Simulation summary

| formula | symmetry | system | functional | remark | result | lab value |
|---|---|---|---|---|---|---|
| SrSnSe₂ | Cm | - | r²SCAN | - | formation energy -1.40 eV per atom | - |
| wurtzite silicon carbide | - | initially wurtzite | MACE-MPA-0 (machine-learned potential) | - | energy relative to the P63mc structure 7.26 meV/atom | - |
| Cs2Ge2Se5 | P21/c | - | HISS | - | calculated band gap 3.35 eV | - |
| CoAl₄Cu₃ | P3m1 | - | PET-OMat-S (machine-learned potential) | - | formation energy -0.14 eV per atom | - |
| SrPb₂SnTe₃S | Pm | under uniaxial strain of -1% in the [100] direction | HSE | - | lattice constant a 7.831 Å; lattice constant b 4.496 Å; lattice constant c 7.960 Å; density 6.436 g/cm³; mean distance to the nearest neighbour 3.017 Å; shortest distance from S to its first shell of neighbours 2.794 Å | - |
| Ag15P4S16Cl3 | I-43d | +1.5% biaxial strain in the (110) plane | GGA-PBEsol | doubtful: the cells may differ in a second way, such as a distortion that only some of them made, so their differences needn't come from the stated change | calculated smallest direct gap 1.195 eV | - |
| Au5Cu4Bi | P3m1 | - | r²SCAN | - | density 13.89 g/cm³; mean distance to the nearest neighbour 2.620 Å; lattice constant a 4.291 Å; lattice constant c 10.86 Å; mean distance from the Cu site to its first shell of neighbours 2.691 Å | - |
| bismuth nickelate (BiNiO₃) | Imma | - | GGA-PBEsol | - | density of states within about 0.2 eV of the Fermi level 0.424 states/eV per atom; spin polarisation near the Fermi level -11.08 %; largest spin moment on one atom 0.298 μB | BiNiO3 (P-1): ordered moment 1.76 μB (for Ni, 5 K, neutron powder diffraction) |
| MnCoFe₂ | P4/mmm | - | GGA-PBEsol | - | net magnetic moment 1.85 μB per atom | - |
| NaBaSnNbO₆ | F4̄3m | - | GGA-PBEsol | - | lowest optical phonon at the zone centre (negative if imaginary) -52.89 cm⁻¹; mean electronic relative permittivity 4.753; long-wavelength refractive index (mean over directions) 2.180; birefringence (extraordinary less ordinary index) 0.000 | - |
| Pt₇Ge₃Si | P6̄m2 | - | r²SCAN | doubtful: it relaxed to a cell whose proportions differ from the given one's by over 8% | density of states within about 0.4 eV of the Fermi level 0.326 states/eV per atom | - |
| AgFe₂SbTe₄ | Aem2 | +2.4% (001) biaxial strain | r²SCAN | doubtful: it relaxed to a cell whose proportions differ from the given one's by over 8% | volume 31.9 Å³ per atom | - |